Computed values

SevenNet-0 (machine-learned potential) run on VMn3 in Pm-3m, No. 221 (remark: without LO-TO splitting) finished: highest Γ-point phonon frequency = 255 1/cm
r2SCAN run on ScFeAu4 in P4/mmm, No. 123 (remark: doubtful: the run may have ended in a false, metastable or unconverged electronic or spin state) finished: magnetic moment = 0.6 μ_B/atom
vdW-DF2 run on SiSn in Pmma, No. 51, under 4 GPa finished: volume = 28 Å³ per atom
r2SCAN+D3(BJ) run on SiP in P-3m1, -1% biaxial strain in the (0001) plane finished: computed band gap = 0.7 eV; vs lab value: unstrained SiP (Cmc21): band gap = 1.71 eV
SCAN+rVV10 run on Pd2SO in Fmmm finished: computed band gap = 0.0 eV
PBEsol run on Pb5SSeTe3 in R3m, No. 160 finished: crystal density = 8.277 g/cm^3, nearest-neighbor distance averaged over all atoms = 3.097 Å, unit-cell edge length a = 4.429 Å, lattice parameter c = 54.19 Å, average first-shell bond length around the Pb site = 3.136 Å
LDA+U run on LiMn3S4F2 in P-3m1, No. 164, uniaxial strain ε = +2% along [11-20] finished: DOS within ~0.2 eV of EF = 0.216 states/eV per atom, spin polarization ratio near the Fermi energy = 99.07 %, maximum atom-resolved spin moment = 4.445 μ_B
r2SCAN-L run on CdIrZn2 in I-4m2, No. 119 finished: DOS within ~0.2 eV of EF = 0.353 states/eV per atom, mean magnitude of the group velocity on the Fermi surface = 6.542 10⁵ m/s
PBEsol run on zinc-blende CdTe in F-43m, at 1 GPa (remark: without LO-TO splitting) finished: highest Γ-point phonon frequency = 147 1/cm; vs lab value: CdTe (F-43m) at ambient pressure: highest zone-centre phonon = 141 cm⁻¹ (Raman scattering)
GW (G0W0 from r2SCAN) run on cotunnite HfO2 in Pnma, No. 62, (001) plane strained biaxially by +2.4%, remaining dimensions unchanged finished: computed band gap = 4.9 eV; vs lab value: unstrained HfO2 (phase not stated): band gap = 5.68 eV
r2SCAN run on MoRh6Sn in P4/mmm, No. 123, at the lattice parameters of MoRh6Ga finished: electron-phonon resistivity at 300 K = 14 micro-ohm cm
AM05 run on Al4Sb3As in R-3m, No. 166, under 4.5 GPa finished: DOS within ~0.2 eV of EF = 0.382 states/eV per atom